## Ba₂FeBiO₆ [Fm-3m], (110) slab, 8.7 Å film
r2SCAN results
remark: not the ground state
calculated electronic band gap: 0.99 eV

## MgTaIrZn [F-43m], (110) slab, 4.4 Å film
HISS results
calculated electronic band gap: 0.00 eV

## Cs2Ga2As2O [C2/m]
LDA results
calculated electronic band gap: 0.90 eV

## LiN₃ (lithium azide) [C2/m]
HSE06 results
calculated electronic band gap: 4.97 eV

## Pt₈Sn [I4/mmm], (001) slab, 7.9 Å film
HSE12s results
calculated electronic band gap: 0.00 eV

## ScIrGa [Pnma]
HSE06 results
calculated electronic band gap: 0.00 eV

## GaB₂N₃ [Amm2]
HSE06 results
calculated electronic band gap: 4.48 eV

## Ti₄MoN₄ [I4/m], (101) slab, 10.7 Å film
HISS results
calculated electronic band gap: 0.00 eV

## ordered Sb₂Te₀.₅Se₂.₅ [Cm]
HSE06+D3(BJ) results
calculated electronic band gap: 0.39 eV

## Hf5S8Se2 [C2/m]
HISS results
calculated electronic band gap: 2.05 eV
experiment: HfS1.6Se0.4 (alloy, P-3m1): band gap = 1.73 eV (300 K, optical absorption edge)

## Rb4KF5 [I4/mmm], (100) surface, 3.9 Å film
HSE06 results
calculated electronic band gap: 6.28 eV

## NbW₄Mo [Amm2], (010) slab, 9.5 Å film
HSE06 results
calculated electronic band gap: 0.00 eV